Compound; Space group; Case; Theory; Volume [Å³/atom]; expt.
WTaSi4; #12; +3% axial strain in the [100] direction; SevenNet-l3i5 (machine-learned potential); 14.4; -
InSc2N3; #164; +2% axial strain in the [0001] direction; DFT-PBEsol; 11.9; -
ordered Sc0.5Ga0.5N; #12; -; PET-OMat-S (machine-learned potential); 10.8; -
Cu2ZnSnS4; I-4; -1% biaxial strain in the (001) plane; PBE+D3(BJ); 19.7; unstrained Cu2ZnSnS4 (I-4): volume = 20.02 Å³/atom (293 K, diffraction)
AgMo; #166; -; DFT (LDA); 15.5; -
ReMo3S8; #187; -1.5% axial strain in the [1-100] direction; PBE+D3(BJ); 17.0; -
Rb2GeSe3; #12; biaxial ε∥ = +1.5%, (001) plane; DFT-PBEsol; 34.6; unstrained Rb2GeSe3 (C2/m): volume = 33.99 Å³/atom (diffraction)
CoNiGeSi; P21; +2% biaxial strain in the (001) plane; DFT-PBE; 12.2; -
TiNbSi2; Pmm2; -; DFT-PBE; 15.4; -
MoNiP2; P-3m1; -0.8% biaxial strain in the (0001) plane; DFT-PBEsol; 13.0; -
Al; #225; -; DFT-PBEsol; 16.2; volume = 16.60 Å³/atom (diffraction)
PtVSe2Te2; #6; -; PBE+D3(BJ); 21.9; -